Calculated properties

Compound, Symmetry, System, measured, Theory, Remark, Result
SnSi3Ge4, R3m, -, -, BLYP, -, formation energy 0.08 eV/atom
ZrVN, P3m1, -, -, r²SCAN, -, formation energy -1.05 eV/atom
Ag2La2Sr2Se3S3, Cm, -, -, r²SCAN, -, volume 26.6 Å³/atom
NbMnSc2O7, Cm, -, -, vdW-DF-cx, doubtful, hole mass (harmonic mean over directions) 4.044 m_e
BaSrPdAg, Amm2, +2% biaxial strain in the (001) plane, -, HSE, without LO-TO splitting, highest zone-center phonon 120 cm-1
PbMnSeTe, Pmn2_1, -, -, rVV10, not the ground state, density of states within about 0.2 eV of the Fermi level 0.120 states/eV per atom; spin polarisation near the Fermi level 31.11 %; largest spin moment on one atom 4.313 μB
BaSr3O4, Pm-3m, -, -, GGA-PBEsol, -, volume 17.9 Å³/atom
Al2BaS4, I422, -, -, PET-MAD-S 1.6 (machine-learned potential), -, volume 25.8 Å³/atom
C2GeSi7, R3m, -, -, r²SCAN+rVV10, -, density of states within about 0.2 eV of the Fermi level 0.107 states/eV per atom
AgAuRhY, Pmmm, -, -, GGA-PBEsol, -, resistivity at 300 K 7.0 μΩ cm
Zn4Se2STe, Pm, -, -, PET-OMat-S (machine-learned potential), -, shear modulus (Hill average) 25.52 GPa; Young's modulus (Hill average) 66.01 GPa; highest zone-centre vibration of the computed cell 269.5 cm⁻¹; Poisson's ratio (Hill average) 0.293; longitudinal speed of sound in a polycrystal 4.190 km/s; transverse speed of sound in a polycrystal 2.265 km/s
AuCaAs, P6_3mc, -, -, BEEF-vdW, -, elastic constant C44 18.30 GPa; Poisson's ratio (Hill average) 0.306; longitudinal speed of sound in a polycrystal 3.406 km/s; transverse speed of sound in a polycrystal 1.802 km/s; elastic Debye temperature 209.2 K
W2IrNi, Pmm2, -1.5% uniaxial strain along [100], -, HSE12s, -, "density of states within about 0.2 eV of the Fermi level 0.484 states/eV per atom; mean Fermi velocity 5.538 10⁵ m/s; energy relative to the unstrained cell 5.127 meV/atom; uniaxial stress, positive in tension -8.295 GPa"
CoNiAgIr, Pmm2, -, -, r²SCAN+rVV10, -, magnetic moment 0.91 μB/atom
MgLiCuSnS4, I-4, +2% biaxial strain in the (001) plane, -, HSE, -, "theoretical smallest direct gap 2.190 eV; energy relative to the unstrained cell 3.347 meV/atom; mean in-plane stress, positive in tension 1.227 GPa"
BiScOS2, Ima2, -, -, r²SCAN, -, theoretical smallest direct gap 1.861 eV
NiRhSr, Imma, -, -, GGA-PBEsol, -, bulk modulus 108 GPa
Co6Ti4ScLu, I4/mmm, at 2.5 GPa, -, PBEsol+DMFT, -, largest lasting moment of a d shell in the paramagnet 0.388 μB; largest instantaneous moment of a d shell 1.615 μB; mass enhancement of the quasiparticles 1.576
GaNiPtZr, P-6m2, -, -, r²SCAN, -, resistivity from phonons at 300 K (in the basal plane) 23.56 μΩ cm; resistivity from phonons at 300 K (along c) 50.38 μΩ cm; electron-phonon coupling constant λ 0.442; electrons' mean free path at 300 K 5.081 nm
LiS, P-1, -, -, GGA-PBEsol, -, volume 17.2 Å³/atom
moissanite-6H (SiC), -, under biaxial strain of +1% in the (11-20) plane, "unstrained SiC (6-layer polytype, P63mc): band gap 3.02 eV (an indirect gap, less the exciton's binding energy, at 4.2 K, by photoluminescence)", DD-RSH-CAM, -, theoretical band gap 3.07 eV
InGa3N2As2, P3m1, -, -, GGA-PBEsol, -, elastic constant C44 28.02 GPa; Poisson's ratio (Hill average) 0.314; Vickers hardness (empirical estimate) 5.624 GPa; longitudinal speed of sound in a polycrystal 4.816 km/s; transverse speed of sound in a polycrystal 2.508 km/s; elastic Debye temperature 321.3 K
Cu2BeCl4, I-42m, -, -, r²SCAN, -, static dielectric constant 5.5
WMoSi4, P4/mmm, -, -, PBEsol+DMFT, -, theoretical band gap 0.00 eV